First-principles data

According to GGA-PBE, Mg3Au (P-3c1) has an average volume per atom of 20.3 Å^3/atom. Experiment gives Mg3Au (P-3c1) a volume of 19.73 Å³/atom (diffraction).
According to GGA-PBE, ordered W<sub>1.5</sub>Mo<sub>0.5</sub>Ru (Amm2, No. 38) has an average volume per atom of 15.5 Å^3/atom.
At the GGA-PBE level, TiWMo2Al12 (P-1) shows an average volume per atom of 15.3 Å^3/atom.
According to PET-OMat-S+D3(BJ) (machine-learned potential), ordered Sn<sub>0.5</sub>Ge<sub>0.25</sub>Si<sub>0.25</sub> (R3m, No. 160) has an average volume per atom of 28.0 Å^3/atom.
According to PET-OMAD-S (machine-learned potential), MoAs2 (C2/m) has an average volume per atom of 16.5 Å^3/atom. Experimentally, MoAs2 (C2) has a volume of 16.77 Å³/atom (diffraction).
According to LDA, CdSeO3 (Pnma) has an average volume per atom of 12.6 Å^3/atom. In experiments on it, the volume is 13.43 Å³/atom (298 K, diffraction).
According to MEAM (force field), Co<sub>4</sub>Pd<sub>3</sub> (C2/m, No. 12) has an average volume per atom of 12.8 Å^3/atom.
At the MACE-MPA-0 (machine-learned potential) level, Ti2RuCu (P4/mmm) shows an average volume per atom of 14.4 Å^3/atom.
According to LDA, CdHg<sub>3</sub>I<sub>3</sub>Br<sub>5</sub> (Pmm2, No. 25) has an average volume per atom of 33.3 Å^3/atom.
At the GGA-PBEsol level, PaPt<sub>3</sub> (P6<sub>3</sub>/mmc, No. 194) shows an average volume per atom of 17.6 Å^3/atom.
According to r²SCAN, Co1 Ge2 Ru1 V2 (Pmn2₁, orthorhombic) has an average volume per atom of 13.5 Å^3/atom.
At the PET-OMAD-S+D3(BJ) (machine-learned potential) level, zinc-blende CuCl (F-43m) shows an average volume per atom of 17.9 Å^3/atom. Measurements on CuCl (F-43m) find a volume of 19.90 Å³/atom (diffraction).